DFT results

With PBEsol, we obtain for Hf3TaTi2N6 in C2/m (-3% biaxial strain in the (001) plane) an atomic volume of 10.2 Å^3/atom.

Calculations on Li₂SbOF₅ in P3₁ with MACE-MPA-0 (machine-learned potential) yield an atomic volume of 11.9 Å^3/atom.

Calculations on zinc germanide (Zn₃Ge₂) in P4/mbm with PET-OMat-S (machine-learned potential) yield an atomic volume of 18.6 Å^3/atom.

With PBEsol, we obtain for Pb₂MgSSe₂ in Immm (+2% (010) biaxial strain) an atomic volume of 26.0 Å^3/atom.

Calculations on W3MoO12 in P4mm with PBE yield an atomic volume of 14.3 Å^3/atom.

Calculations on WMoS₃Se in P3m1 (-4.5% [0001] uniaxial strain) with PET-OMat-S+D3(BJ) (machine-learned potential) yield an atomic volume of 17.4 Å^3/atom.

With SevenNet-0 (machine-learned potential), we obtain for HfSnC₂O₈ in I4̄m2 (1.5 GPa) an atomic volume of 9.6 Å^3/atom.

Calculations on PtNiGeSi in Pm (+1% (100) biaxial strain) with PBEsol yield an atomic volume of 14.2 Å^3/atom.

With SevenNet-0 (machine-learned potential), we obtain for SrNbSbS₆ in P312 an atomic volume of 26.0 Å^3/atom.

With MACE-MPA-0 (machine-learned potential), we obtain for the Ag-Al compound AgAl in Pmmn an atomic volume of 16.8 Å^3/atom. Measurements on AgAl (R-3m) find a volume of 17.18 Å³/atom (diffraction).

With PBE, we obtain for barium bismuth tantalum oxide (Ba₂BiTaO₆) in R3̄ an atomic volume of 16.1 Å^3/atom.

With rigid-ion Morse (force field), we obtain for brookite titanium(IV) oxide (+1.2% (001) biaxial strain) an atomic volume of 11.0 Å^3/atom. In the lab, unstrained TiO2 (Pbca) shows a volume of 10.72 Å³/atom (diffraction).